Bi7Cs3Se12 in Cm, No. 8, +1% uniaxial strain along [100] by DFT-PBEsol => cell volume per atom 32.7 Å^3/atom [experimental value: unstrained Bi7Cs3Se12 (Cm): volume 33.29 Å³/atom (293 K, diffraction)]
antifluorite Mg2Pb by vdW-DF2 => cell volume per atom 29.7 Å^3/atom [experimental value: volume 26.62 Å³/atom (diffraction)]
O5TiW in I4mm, No. 107 by DFT-PBE => cell volume per atom 17.8 Å^3/atom
CdSSe4Sn4 in Imm2, No. 44 by DFT-PBEsol => cell volume per atom 26.2 Å^3/atom
WNbS2Te2 in P-6m2 by PBE+D3(BJ) => cell volume per atom 20.7 Å^3/atom
AlGaN3Y in Cc, No. 9 by PET-MAD-S 1.6 (machine-learned potential) => cell volume per atom 12.8 Å^3/atom
LiMg6MnO8 in P4/mmm, No. 123, -2% biaxial strain in the (100) plane by PET-OMat-S (machine-learned potential) => cell volume per atom 9.4 Å^3/atom
CdHg3Br8 in P-42m, +1% biaxial strain in the (001) plane by PET-OMAD-S+D3(BJ) (machine-learned potential) => cell volume per atom 30.4 Å^3/atom
FeNi3Si2 in P-3m1, No. 164, at 12 GPa by DFT-PBE => cell volume per atom 10.4 Å^3/atom
LuO3Y in P3m1, No. 156, +0.5% uniaxial strain along [11-20] by PET-OMat-S (machine-learned potential) => cell volume per atom 13.2 Å^3/atom
N5Nb4Ta in C2/m, No. 12, at 15 GPa by optB88-vdW => cell volume per atom 10.5 Å^3/atom
rock-salt PbTe in Fm-3m, No. 225 by DFT-PBEsol => cell volume per atom 33.4 Å^3/atom [experimental value: volume 29.18 Å³/atom (diffraction)]
Ag5Br4F in I4/mmm, No. 139, at 1.5 GPa by PET-MAD-S 1.6 (machine-learned potential) => cell volume per atom 23.0 Å^3/atom
ZrSiO4 in I41/amd, +0.5% biaxial strain in the (100) plane by rigid-ion Morse (force field) => cell volume per atom 11.0 Å^3/atom [experimental value: unstrained ZrSiO4 (I41/amd): volume 10.91 Å³/atom (diffraction)]
Pt2Sb2Y in I4/mmm, No. 139 by DFT-PBE => cell volume per atom 23.2 Å^3/atom
Ge5N8Si in I-4, No. 82 by PET-MAD-S 1.6 (machine-learned potential) => cell volume per atom 10.9 Å^3/atom